DFT results

- trigonal In₄Al₂As₃Sb₃ (space group P3m1): LAK (remark: doubtful: it includes the strain energy of another functional's geometry) heat of formation -0.34 eV atom⁻¹
- monoclinic ordered AlP₀.₅As₀.₅ (space group Cm): PET-MAD-S 1.6 (machine-learned potential) isotropic shear modulus μ (Hill approximation) 43.68 GPa, Young's modulus (Voigt–Reuss–Hill average) 109.2 GPa
- CdHgO2 (space group P4/mmm): PBE N(E) within ~0.2 eV of EF 0.172 states/eV per atom, mean magnitude of the group velocity on the Fermi surface 3.488 10⁵ m/s
- B2 CoAl (space group Pm-3m): PBE (remark: doubtful) magnetization M 0.00 μB per atom
- CsOs2O6 (space group Fd-3m), +3% uniaxial strain along [001], other dimensions held: SevenNet-0 (machine-learned potential) energy difference ΔE with respect to the unstrained lattice 7.590 meV per atom, uniaxial tensile stress (negative in compression) 5.298 GPa
- rutile CoF₂, biaxially strained by +1.6% in the (001) plane: PBEsol mean atomic volume 11.5 Å³ per atom; vs observed: unstrained CoF2 (P42/mnm): volume 11.69 Å³/atom (diffraction)
- BiNbBr8 (space group C2/m), -0.75% biaxial strain in the (001) plane: LDA energy difference ΔE with respect to the unstrained lattice 0.535 meV per atom, ⟨σ∥⟩ (tension positive) -0.413 GPa
- rutile GeO₂, biaxially strained by -2% in the (001) plane: PBE energy difference ΔE with respect to the unstrained lattice 8.608 meV per atom, ⟨σ∥⟩ (tension positive) -6.977 GPa
- beta-Sn₃N₄ (space group P6₃/m): PBEsol ρ 5.897 g/cm3, average nearest-neighbor distance 2.030 Å, cell parameter a 8.832 Å, unit-cell edge length c 3.436 Å, average Sn-site bond length (4 nearest neighbors) 2.040 Å; vs observed: Sn3N4 (γ, spinel, Fd-3m): density 7.42 g/cm³
- hcp Cd, pressurized to 6 GPa: PBEsol+D3(BJ) (remark: without LO-TO splitting) highest-frequency Γ mode without LO–TO splitting 143 cm-1
- monoclinic In₂Al₄P₃As₃ (space group Cm): PBEsol directionally averaged hole effective mass (harmonic mean) 0.239 m_0
- MgCdIn4O8 (space group F-43m), -3% uniaxial strain along [110], other dimensions held: PBEsol effective mass of electrons 0.21 m_0
- cubic NiSi₂ (space group Fm-3m): WC N(E) within ~0.2 eV of EF 0.296 states/eV per atom, mean magnitude of the group velocity on the Fermi surface 6.632 10⁵ m/s
- rhombohedral Li₂FeNi₃O₈ (space group R-3m), uniaxially strained by -1.5% along [0001]: PBEsol (remark: doubtful) mean atomic volume 9.1 Å³ per atom
- 2H-SiC (space group P63mc), -1.2% biaxial strain in the (10-10) plane: PET-MAD-S 1.6 (machine-learned potential) frequency of the lowest Γ-point optical mode (negative values denote imaginary frequencies) 260.8 cm-1
- MnPS3 (space group C2/m), +5.4% shear strain between [010] and [100]: rev-vdW-DF2 maximum atom-resolved spin moment 4.148 μB, energy difference ΔE with respect to the unstrained lattice 5.947 meV per atom, shear stress 1.786 GPa; vs observed: unstrained MnPS3 (monoclinic layered, antiferromagnetic, C2/m): ordered moment 4.43 μB (for Mn, neutron powder diffraction)
- cubic AgI (space group Fm-3m): PBE ρ 6.684 g/cm3, average nearest-neighbor distance 3.078 Å, cell parameter a 6.156 Å, average I-site bond length (6 nearest neighbors) 3.078 Å; vs observed: AgI (α (hexagonal), P63mc): density 5.683 g/cm³ (303 K)
- GaBiO3 (space group R-3c): PBE heat of formation -1.41 eV atom⁻¹
- monoclinic CuCrO₂ (space group C2/m), biaxially strained by +1% in the (001) plane: HSE06 calculated band gap Eg 3.23 eV; vs observed: unstrained CuCrO2 (R-3m): band gap 3.2 eV
- monoclinic ordered Ga₀.₇₅Al₀.₂₅As (space group Cm), biaxially strained by -0.5% in the (001) plane: MACE-MPA-0 (machine-learned potential) frequency of the lowest Γ-point optical mode (negative values denote imaginary frequencies) 63.92 cm-1
- tetragonal ordered GaAs₀.₅Sb₀.₅ (space group P-4m2), at the lattice parameters of In₂AsSb: PBEsol bulk modulus 21 GPa
- alpha′-Ag₃In: revPBE+D3(BJ) calculated band gap Eg 0.00 eV
- rhombohedral GaBAs₂ (space group R3m), (0001) plane strained biaxially by +3%, remaining dimensions unchanged: PBEsol ⟨σ∥⟩ (tension positive) 5.633 GPa
- NbHfCN (space group R3m): LDA N(E) within ~0.2 eV of EF 0.322 states/eV per atom, mean magnitude of the group velocity on the Fermi surface 6.829 10⁵ m/s
- alpha-Si3N4 (space group P31c), -2.4% biaxial strain in the (10-10) plane: GLLB-SC calculated band gap Eg 7.23 eV; vs observed: unstrained Si3N4 (P31c): optical gap 5.6 eV (powder, diffuse reflectance edge)
- trigonal ordered WSe₀.₇₅Te₁.₂₅ (space group P3m1), biaxially strained by +0.8% in the (0001) plane: PBE (remark: doubtful) effective mass of electrons 0.54 m_0
- orthorhombic CoPd₂Ni₃ (space group Amm2), biaxially strained by -3.6% in the (001) plane: PBE (remark: doubtful) energy difference ΔE with respect to the unstrained lattice 22.42 meV per atom
- orthorhombic TiVO₄ (space group Pnc2): PBE (remark: doubtful: it includes the strain energy of another functional's geometry) heat of formation -2.64 eV atom⁻¹
- trigonal Cd₂Sn₂S₃Te (space group P3m1): optB88-vdW N(E) within ~0.2 eV of EF 0.064 states/eV per atom
- TbCoAgB2 (space group I-4m2): r²SCAN magnetization M 1.50 μB per atom
- ordered SnS₁.₅Te₀.₅, two-dimensional structure: HSE06 (remark: doubtful: the cells may differ in a second way, such as a distortion that only some of them made, so their differences needn't come from the stated change) calculated band gap Eg 0.23 eV
- Hf2VN3 (space group P21/m), no spin: PBEsol N(E) within ~0.4 eV of EF 0.455 states/eV per atom, energy relative to the ferromagnetically initialized configuration -26.47 meV per V atom